Simulation summary

At the DFT (PBEsol) level, ScB2C2 (P4/mbm) shows a density of states within about 0.2 eV of the Fermi energy of 0.172 states/eV per atom, a shear modulus (VRH average) of 118.0 GPa, a Young's modulus (Voigt–Reuss–Hill average) of 294.6 GPa, a C11 of 576.0 GPa, a C12 of 283.8 GPa and a C13 of 13.59 GPa.
According to PW91, KAlGe (P4/nmm) has a heat of formation of -0.23 eV/atom.
At the WC level, nickeline (NiAs) (at a pressure of 10 GPa) shows a density of states within about 0.2 eV of the Fermi energy of 0.500 states/eV per atom.
At the PET-OMat-S (machine-learned potential) level, W5Nb3 (R32) shows a C44 of 100.3 GPa, a νH of 0.362, a polycrystalline longitudinal sound velocity of 4.752 km s⁻¹, a transverse acoustic velocity vT in polycrystalline form of 2.210 km s⁻¹ and a θD^el of 286.7 K.
At the optB88-vdW level, beta-ZrNCl (at a pressure of 3 GPa) shows a calculated band gap of 1.69 eV. In experiments on ZrNCl (R-3m) at ambient pressure, the band gap is 2.5 eV.
At the WC level, Cs2PbCl6 (Fm-3m) (-2.4% (001) biaxial strain) shows a calculated band gap of 1.21 eV.
According to DFT (PBEsol), cubic CeO2 (at a pressure of 2.5 GPa) has a V/N of 12.9 Å3/atom. Measurements on CeO2 (Fm-3m) at ambient pressure find a volume of 13.19 Å³/atom (295 K, diffraction).
According to DFT (PBEsol), GaAl2As3 (P3m1) has a shear modulus (VRH average) of 40.62 GPa, a Young's modulus (Voigt–Reuss–Hill average) of 102.4 GPa, a νH of 0.261, a Vickers hardness (empirical model) of 6.133 GPa and a polycrystalline longitudinal sound velocity of 5.454 km s⁻¹.